DFT results

ZnGeN2 (space group P3m1), +1.6% uniaxial strain along [11-20]
functional: LDA
remark: without LO-TO splitting
highest Γ-point phonon frequency: 780 cm^-1
measured: unstrained ZnGeN2 (Pna21): highest zone-centre phonon = 785.9 cm⁻¹ (single crystal, polarized micro-Raman)

SnZnSSe, 2D form, using the SnCdSSe cell parameters
functional: PET-MAD-S 1.6 (machine-learned potential)
remark: doubtful: it relaxed to a cell whose proportions differ from the given one's by over 8%; without LO-TO splitting
highest Γ-point phonon frequency: 297 cm^-1

α-cristobalite silicon dioxide (space group P41212, #92), under 6 GPa pressure
functional: PBE+D3(BJ)-ATM
remark: without LO-TO splitting
highest Γ-point phonon frequency: 1118 cm^-1
measured: SiO2 (P41212) at ambient pressure: highest zone-centre phonon = 1196 cm⁻¹ (powder, infrared spectroscopy)

Ta2HfNbCo6Ge2 (space group P3m1, #156)
functional: MACE-MPA-0 (machine-learned potential)
remark: without LO-TO splitting
highest Γ-point phonon frequency: 319 cm^-1

BaSrTi2O6 (space group Fm-3m), +1.5% uniaxial strain along [111]
functional: rigid-ion Morse (force field)
remark: without LO-TO splitting
highest Γ-point phonon frequency: 800 cm^-1

half-Heusler ZrCoBi, uniaxial ε_[001] = -1.5%, ε⊥ = 0
functional: PBE
remark: without LO-TO splitting
highest Γ-point phonon frequency: 215 cm^-1

WMoN2 (space group P-6m2)
functional: PBE
remark: without LO-TO splitting
highest Γ-point phonon frequency: 497 cm^-1

Sc2GaN3 (space group P-3m1, #164)
functional: PBE
remark: without LO-TO splitting
highest Γ-point phonon frequency: 634 cm^-1

WC-type niobium mononitride, -0.8% (0001) biaxial strain
functional: PBE
remark: without LO-TO splitting
highest Γ-point phonon frequency: 529 cm^-1

YGaO3 (space group R32)
functional: PBEsol
remark: without LO-TO splitting
highest Γ-point phonon frequency: 630 cm^-1

InAlPSb (space group Pmm2), -2% uniaxial strain along [001]
functional: LDA
remark: without LO-TO splitting
highest Γ-point phonon frequency: 375 cm^-1

MgPbS2 (space group Pmmn), -2% uniaxial strain along [100]
functional: PBEsol
remark: without LO-TO splitting
highest Γ-point phonon frequency: 279 cm^-1

tetragonal TlInTe2 (space group I4/mcm)
functional: optB88-vdW
remark: without LO-TO splitting
highest Γ-point phonon frequency: 174 cm^-1

Sr2AuGaO4 (space group P4/mmm)
functional: SevenNet-0 (machine-learned potential)
remark: without LO-TO splitting
highest Γ-point phonon frequency: 454 cm^-1

In5GaP6 (space group P3m1, #156)
functional: GFN1-xTB (tight binding)
remark: without LO-TO splitting
highest Γ-point phonon frequency: 361 cm^-1

NbCrC (space group P3m1)
functional: SevenNet-l3i5 (machine-learned potential)
remark: without LO-TO splitting
highest Γ-point phonon frequency: 560 cm^-1

rutile germania (space group P42/mnm, #136)
functional: PET-MAD-S 1.6 (machine-learned potential)
remark: without LO-TO splitting
highest Γ-point phonon frequency: 842 cm^-1
measured: highest zone-centre phonon = 873 cm⁻¹ (rutile-type, 300 K, micro-Raman spectroscopy)

Lu2AgTl (space group Fm-3m, #225), under 1.5 GPa pressure
functional: r²SCAN
remark: doubtful: the pseudopotential, basis or grid may have caused an error; without LO-TO splitting
highest Γ-point phonon frequency: 103 cm^-1

ordered GaTe0.5Se0.5 (space group R3m, #160), +1% (0001) biaxial strain
functional: PBE+D3(BJ)
remark: without LO-TO splitting
highest Γ-point phonon frequency: 283 cm^-1

MoSnSi (space group P3212, #153), -1% (0001) biaxial strain
functional: r²SCAN+D3(BJ)
remark: without LO-TO splitting
highest Γ-point phonon frequency: 345 cm^-1

tetrataenite (NiFe), +1% (001) biaxial strain
functional: EAM (force field)
remark: without LO-TO splitting
highest Γ-point phonon frequency: 518 cm^-1

Ca2ZrTiO6 (space group P4/mmm, #123)
functional: PBE
remark: without LO-TO splitting
highest Γ-point phonon frequency: 792 cm^-1

LiBSe2 (space group P3m1, #156), +3% biaxial strain parallel to (0001), zero out-of-plane strain
functional: LDA
remark: without LO-TO splitting
highest Γ-point phonon frequency: 763 cm^-1

Pd3Ta (space group I4/mmm, #139), using the Pd3Cu cell parameters
functional: PBEsol
remark: without LO-TO splitting
highest Γ-point phonon frequency: 251 cm^-1

MgAl2N2F2 (space group F-43m, #216)
functional: SevenNet-0 (machine-learned potential)
remark: without LO-TO splitting
highest Γ-point phonon frequency: 720 cm^-1

PtS2 (space group P-3m1), +1.6% biaxial strain in the (0001) plane
functional: GFN1-xTB (tight binding)
remark: without LO-TO splitting
highest Γ-point phonon frequency: 276 cm^-1
measured: PtS2 (P-3m1): highest zone-centre phonon = 343 cm⁻¹ (film, Raman)

MnSnO4 (space group Cmmm, #65)
functional: PBE
remark: without LO-TO splitting
highest Γ-point phonon frequency: 731 cm^-1

CaSrSn2O6 (space group P4/mmm, #123)
functional: rigid-ion Morse (force field)
remark: without LO-TO splitting
highest Γ-point phonon frequency: 783 cm^-1

GaAl2AsSb2 (space group P3m1, #156), -1.5% (0001) biaxial strain
functional: PBE
remark: without LO-TO splitting
highest Γ-point phonon frequency: 347 cm^-1

molybdenum phosphide (space group P-6m2, #187), uniaxial ε_[11-20] = -3%, ε⊥ = 0
functional: MACE-MPA-0 (machine-learned potential)
remark: without LO-TO splitting
highest Γ-point phonon frequency: 238 cm^-1
measured: unstrained MoP (P-6m2): highest zone-centre phonon = 409 cm⁻¹ (single crystal, Raman at room temperature)

fluorite-type cobalt disilicide (space group Fm-3m, #225)
functional: PBEsol
remark: without LO-TO splitting
highest Γ-point phonon frequency: 345 cm^-1

AlCd2 (space group I4/mmm)
functional: AM05
remark: without LO-TO splitting
highest Γ-point phonon frequency: 245 cm^-1